DFT results

With r²SCAN+rVV10, we obtain for ordered Ga0.75Al0.25P0.875As0.125 in P3m1 a hole mass (harmonic mean over directions) of 0.340 m_e.
With PBE+D3(BJ), we obtain for TiSeTe in P3m1 a density of states within about 0.2 eV of the Fermi level of 0.417 states/eV per atom, a mean Fermi velocity of 3.855 10⁵ m/s, a shear modulus (Hill average) of 26.62 GPa, a Young's modulus (Hill average) of 65.03 GPa, an elastic constant C11 of 95.95 GPa and an elastic constant C12 of 24.48 GPa.
Calculations on Na3LiI4 in R-3m with PBE+D3(BJ) yield a lowest optical phonon at the zone centre (negative if imaginary) of 16.40 cm⁻¹.
Calculations on 4H-ZnS in P63mc (initial structure: P63mc, variant 2) with PET-MAD-S 1.6 (machine-learned potential) yield a volume of 20 Å³ per atom. Experiment gives it a volume of 19.81 Å³/atom (4-layer polytype, diffraction).
Calculations on CdZnSe2 in P3m1 with HSE06@PBE yield a calculated band gap of 1.5 eV. In the lab, CdZnSe2 (alloy, F-43m) shows a band gap of 2.1 eV (experimental value quoted from Adachi's 2009 compilation).
Calculations on KLaTi2O6 (potassium lanthanum titanium oxide) in I-42m with HSE yield a calculated smallest direct gap of 3.399 eV.
Calculations on EuPbTi2O6 (europium lead titanium oxide) in P4/mmm with revTPSS (remark: doubtful) yield a density of states within about 0.2 eV of the Fermi level of 0.629 states/eV per atom and a spin polarisation near the Fermi level of 70.61 %.
Calculations on ordered Ge0.625Si0.375 in P3m1 with PBE+SOC (remark: doubtful: it includes the strain energy of another functional's geometry) yield an energy of formation of 0.0 eV per atom.
With r²SCAN, we obtain for Ni2Y in Fd-3m a bulk modulus of 128 GPa.
With GLLB-SC, we obtain for a 2D sheet of Sn3Se4S2 (uniaxially strained in-plane by -1%, normal to a shortest lattice vector) a calculated smallest direct gap of 2.245 eV.
With PBE+rVV10L, we obtain for Sn2CTe6 in C222 a calculated band gap of 0.0 eV.
Calculations on O3-NaRhO2 in R-3m (+1.5% biaxial strain in the (0001) plane, other dimensions held) with PET-OMat-S (machine-learned potential) yield an energy relative to the unstrained cell of 5.202 meV/atom and a mean in-plane stress, positive in tension of 4.830 GPa.